Simulation summary

zinc-blende ZnSe in F-43m, (110) surface, 10.0 Å film
functional: PBEsol+D3(BJ)
calculated minimum vertical band gap: 2.003 eV
experiment: bulk ZnSe (zincblende, F-43m): band gap = 2.71 eV (300 K)

BiSbSeTe2 in C2/m, sheet, 1 layer
functional: HSE06@PBE
calculated minimum vertical band gap: 1.465 eV

HfZrSn2S8 in Pm, sheet, 2 layers
functional: optB88-vdW
calculated minimum vertical band gap: 1.562 eV

corundum-type Ga₂O₃ (0001), d_slab = 9.0 Å
functional: HSE06@PBE
calculated minimum vertical band gap: 4.675 eV
experiment: bulk Ga2O3 (α (corundum), R-3c): smallest direct gap = 5.3 eV

GaS in P6₃mc, isolated sheet, thickness of 2 layers
functional: PBE0@PBE
calculated minimum vertical band gap: 3.704 eV
experiment: bulk GaS (hexagonal layered, P63/mmc): smallest direct gap = 3.1 eV

AuAlAsBr in Cc, (010) surface, 22.8 Å film
functional: HSE06@PBE
calculated minimum vertical band gap: 2.272 eV

GaSb, thin (101̄0)-oriented layer, about 11 Å thick, with arsenic in place of the outermost antimony
functional: PBEsol+D3(BJ)
calculated minimum vertical band gap: 0.645 eV

chalcopyrite CuGaSe₂
functional: PBE
calculated minimum vertical band gap: 0.219 eV
experiment: band gap = 1.67 eV (chalcopyrite, direct)

CdZnO₂ in Cm
functional: LDA
remark: doubtful: the gap is so narrow that the bands may be crossed or inverted
calculated minimum vertical band gap: 0.106 eV

Ge₂Si (100) in C2/m, H-terminated 6.0 Å slab
functional: PBE
calculated minimum vertical band gap: 1.509 eV

SnO₂ (100) in P4₂/nmc, d_slab = 14.4 Å
functional: HSE06
calculated minimum vertical band gap: 1.822 eV
experiment: bulk SnO2 (rutile, P42/mnm): band gap = 3.7 eV (0 K)

MgZnO2 in P-6m2, (11-20) surface, 8.8 Å film
functional: LDA
calculated minimum vertical band gap: 2.508 eV
experiment: MgZnO2 (alloy, P63mc): band gap = 4.5 eV (film)

epsilon-FeSi in P2₁3
functional: HSEsol
remark: doubtful: the step to a band edge, which was taken from another method's bands, may not hold here
calculated minimum vertical band gap: 1.342 eV
experiment: smallest direct gap = 0.07 eV (cubic FeSi (B20), single crystal, 7 K, spectroscopic ellipsometry)

α-SnO in P4/nmm, sheet, 3 layers
functional: PBE+D3
calculated minimum vertical band gap: 1.834 eV
experiment: bulk SnO (P4/nmm): smallest direct gap = 2.27 eV

SrI2 in Pnma
functional: HSE06@PBE
calculated minimum vertical band gap: 4.715 eV

Pb₄SnS₃Te₂ (010) in I4mm, d_slab = 9.3 Å
functional: r2SCAN
calculated minimum vertical band gap: 0.565 eV

SnGe₂SeTe₂ (112̄0) in P3m1, d_slab = 4.2 Å
functional: PBEsol
calculated minimum vertical band gap: 1.035 eV

CdZnTe2 in R3m, (11-20) surface, 4.5 Å film
functional: PW91
calculated minimum vertical band gap: 2.276 eV

TiRuTe in F-43m
functional: GLLB-SC
calculated minimum vertical band gap: 1.629 eV

Ga₂TeSe in P3m1, isolated sheet, 1-layer
functional: PBE+D3(BJ)
calculated minimum vertical band gap: 1.276 eV
experiment: GaTe0.5Se0.5 (alloy, monoclinic, C2/m): band gap = 1.8 eV (nanostructure, photoluminescence)

3R-MoS₂, isolated sheet, 1-layer
functional: HSE06
remark: doubtful: the step to a band edge, which was taken from another method's bands, may not hold here
calculated minimum vertical band gap: 2.405 eV

AlBN₂ in Pmc2₁
functional: HSE06
calculated minimum vertical band gap: 6.079 eV

SiO₂ (100) in Pna2₁, d_slab = 10.3 Å
functional: PBE
calculated minimum vertical band gap: 2.266 eV
experiment: bulk SiO2 (P42/mnm): optical gap = 8.75 eV (single crystal, 290 K, optical absorption threshold)

GaAl₂As₃ (100) in Imm2, d_slab = 6.0 Å
functional: PBE
calculated minimum vertical band gap: 0.677 eV